Simulation summary

r2SCAN run on tetragonal AlCuMg₁₄O₁₆ (#123) finished: phonon free energy at 50 K = 72 meV per atom, phonon free energy at 100 K = 72 meV per atom, phonon free energy at 200 K = 67 meV per atom, phonon free energy at 298 K = 55 meV per atom, phonon free energy at 600 K = -16 meV per atom, phonon free energy at 1000 K = -166 meV per atom
r2SCAN run on stannite Cu2ZnGeS4 (I-42m) (remark: signs depend on the cell's orientation) finished: electronic part of the linear electro-optic coefficient r41 = 2.68 pm/V, electronic part of the linear electro-optic coefficient r63 = 2.98 pm/V
r2SCAN+rVV10 run on tetragonal Ba₄Bi₂O (#107), T = 300 K finished: lattice contribution to the thermal conductivity parallel to a = 1.6 W/m-K, phonon thermal conductivity along b = 1.6 W/m-K, c-axis lattice thermal conductivity = 0.79 W/m-K
r2SCAN run on LaCoGe3 (I4mm) finished: temperature coefficient of resistivity at 300 K = 0.36 % per K, specific electrical resistance at 77 K = 4.0 μΩ-cm, 8 nm wire resistivity at 300 K along the best of three axes = 40 μΩ-cm, current-weighted average electron MFP ⟨ℓ⟩ at 300 K = 8.7 nm, Drude scattering time τ at 300 K = 15 fs, electron thermal conductivity ke at 300 K (WF law) = 28 W/m-K
r2SCAN + spin-orbit coupling run on HgSnS (P3m1), holes (remark: The undoped crystal's own electrons and holes change the coefficient by 10 μV/K or more up to 10¹⁹ per cm³ at 600 K and up to 10¹⁹ at 900 K, and the second set's often at heavier doping and lower temperature too. Those values, of which some even have their sign reversed, hang on the gap, and on giving electrons and holes the same relaxation time. r2SCAN usually makes a gap too narrow. HSE06 gives these bands a gap of 0.62 eV) finished: maximum PF/τ at 300 K = 14 ×10¹⁰ W/(m K² s), maximum PF/τ at 600 K = 29 ×10¹⁰ W/(m K² s), maximum PF/τ at 900 K = 46 ×10¹⁰ W/(m K² s)
r2SCAN run on orthorhombic HfO₅Y₂ (#62) finished: Fröhlich coupling constant α for electrons = 2.59, electron polaron stabilization energy = 180 meV, conduction-band polaron mass = 1.3 m₀, average LO phonon energy = 67 meV
r2SCAN run on HfH2Te (R3m) finished: phonon free energy at 50 K = 100 meV per atom, phonon free energy at 100 K = 98 meV per atom, phonon free energy at 200 K = 86 meV per atom, phonon free energy at 298 K = 68 meV per atom, phonon free energy at 600 K = -17 meV per atom, phonon free energy at 1000 K = -178 meV per atom
r2SCAN run on tetragonal dimolybdenum nitride (remark: has imaginary modes) finished: maximum imaginary frequency in the phonon spectrum (given as negative) = -56 1/cm, maximum phonon frequency = 630 1/cm
r2SCAN run on cubic Zn₂TiO₄ (dizinc titanate) (#227) (remark: without LO-TO splitting) finished: highest phonon wavenumber at q = 0 (without LO–TO splitting) = 763 1/cm; vs experiment: Zn2TiO4 (alloy, Fd-3m): highest zone-centre phonon = 721 cm⁻¹ (295 K, polarized Raman)
r2SCAN+rVV10 and r2SCAN run on rhombohedral HfP₂S₆ (#146) finished: maximum squared thickness-shear coupling factor = 0.1 %, highest transverse thin-film piezoelectric coefficient e31,f = 0.07 C/m2, (e31,f²/ε)_max = 0.05 GPa
r2SCAN+rVV10 run on trigonal Bi₂Ca₂Sr (#164), T = 600 K finished: median mean free path (MFP) of heat-conducting phonons = 22 nm, median vg of heat-carrying phonons = 1.7 km s⁻¹, median phonon lifetime (heat-carrying modes) = 12 ps
r2SCAN run on cubic AlIrMnTa (#216), T = 300 K finished: phonon frequency below which 50% of the heat is carried for a grain size of 100 nm = 101 1/cm, phonon frequency below which 90% of the heat is carried for a grain size of 100 nm = 180 1/cm
HSE06 + spin-orbit coupling run on cubic LaH₃ (lanthanum(III) hydride) (#225), holes finished: Seebeck coefficient S at T = 300 K and doping concentration 1e+18 cm⁻³ = 301 μV K⁻¹, Seebeck coefficient S at T = 300 K and doping concentration 1e+19 cm⁻³ = 149 μV K⁻¹, Seebeck coefficient S at T = 300 K and doping concentration 1e+20 cm⁻³ = 38 μV K⁻¹
r2SCAN+rVV10 run on triclinic MgSb₂F₁₂ (magnesium hexafluoroantimonate) (#2) finished: calculated band gap Eg = 5.54 eV
HSE06 + spin-orbit coupling run on tetragonal Cu₂O₂ScSe₂Y (#99), negative charge carriers (e⁻) finished: Seebeck coefficient S at T = 300 K and doping concentration 1e+18 cm⁻³ = -560 μV K⁻¹, Seebeck coefficient S at T = 300 K and doping concentration 1e+19 cm⁻³ = -362 μV K⁻¹, Seebeck coefficient S at T = 300 K and doping concentration 1e+20 cm⁻³ = -170 μV K⁻¹, Seebeck coefficient S at T = 300 K and doping concentration 1e+21 cm⁻³ = -42 μV K⁻¹
r2SCAN+rVV10 run on wurtz-stannite AgCd₂GaSe₄, T = 300 K finished: κph = 1.2 W/m-K, kL (no isotope scattering) = 1.2 W/m-K, lattice thermal conductivity at a grain size of 100 nm = 0.80 W/m-K, lattice thermal diffusivity = 0.81 mm²/s, volumetric heat capacity at constant volume = 1.50 MJ/(m³ K), heat-capacity-weighted anharmonic phonon linewidth as a percentage of frequency = 3.9
r2SCAN+U run on rhombohedral FeO₆Sr₃Y (#167) (remark: without LO-TO splitting) finished: highest phonon wavenumber at q = 0 (without LO–TO splitting) = 576 1/cm
r2SCAN run on monoclinic Bi₅O₁₂Zr₂ (#12) finished: enthalpy of formation = -1.94 eV/atom
r2SCAN run on delafossite AgScO2 (R-3m) finished: per-axis rms displacement of Ag atoms from equilibrium at 0 K = 0.044 Å, per-axis rms displacement of Sc atoms from equilibrium at 0 K = 0.042 Å, per-axis rms displacement of O atoms from equilibrium at 0 K = 0.053 Å
r2SCAN run on cubic SrIn₂O₄ (strontium indium oxide) (#227) finished: mean onsite force constant of the strontium atoms = 162 N/m, mean onsite force constant of the indium atoms = 241 N/m, mean onsite force constant of the oxygen atoms = 160 N/m
HSE06 + spin-orbit coupling run on orthorhombic Ga₂Ru (#70), negative charge carriers (e⁻) finished: maximum PF/τ at 300 K = 20 ×10¹⁰ W/(m K² s), maximum PF/τ at 600 K = 56 ×10¹⁰ W/(m K² s), maximum PF/τ at 900 K = 91 ×10¹⁰ W/(m K² s)
r2SCAN + spin-orbit coupling run on monoclinic SrB₂O₄ (strontium metaborate) (#14), negative charge carriers (e⁻) finished: Seebeck coefficient S at T = 600 K and doping concentration 1e+18 cm⁻³ = -666 μV K⁻¹, Seebeck coefficient S at T = 600 K and doping concentration 1e+19 cm⁻³ = -469 μV K⁻¹, Seebeck coefficient S at T = 600 K and doping concentration 1e+20 cm⁻³ = -280 μV K⁻¹, Seebeck coefficient S at T = 600 K and doping concentration 1e+21 cm⁻³ = -119 μV K⁻¹
r2SCAN run on triclinic Na₄SnO₄ (sodium orthostannate) (#2) finished: high-frequency dielectric constant = 2.79, ionic dielectric constant ε_ion = 3.79, refraction index = 1.67, linear birefringence = 0.029, below-gap reflectance = 0.063, αe = 11.9 Å³ per formula unit
r2SCAN run on orthorhombic H₁₀Mg₃Rb₄ (#64) finished: r.m.s. amplitude of vibration of rubidium parallel to the a axis at 298 K = 0.135 Å, root-mean-square displacement of rubidium atoms along b at 298 K = 0.139 Å, square root of the c-axis mean-square displacement (MSD) of Rb at 298 K = 0.161 Å, r.m.s. amplitude of vibration of magnesium parallel to the a axis at 298 K = 0.115 Å, root-mean-square displacement of magnesium atoms along b at 298 K = 0.116 Å, square root of the c-axis mean-square displacement (MSD) of Mg at 298 K = 0.110 Å